Formula, Space group, System, Method, Volume [Å^3/atom], experiment
AlB2-type TaB2, P6/mmm, -, LDA, 8.9, volume 8.93 Å³/atom (diffraction)
monoclinic In2SSeTe, Pm, -, PET-OMat-S+D3(BJ) (machine-learned potential), 28.3, -
monoclinic IrPtGeSi, Pm, +0.75% biaxial strain in the (010) plane, rev-vdW-DF2, 15.8, -
tetragonal MnCuSrGe2, I-4m2, +1% uniaxial strain along [001], LDA, 17.7, -
hexagonal sodium carbide, P-6m2, -, r2SCAN, 13.1, NaC (I41/acd): volume 18.01 Å³/atom (diffraction)
C4H6Te2, Fdd2, -, PBEsol+D3(BJ), 13.6, -
delafossite PdCoO2, R-3m, +2% uniaxial strain along [0001], PBEsol+U, 10.2, -
orthorhombic Co2CrB4, Immm, -, HSE06, 7.4, -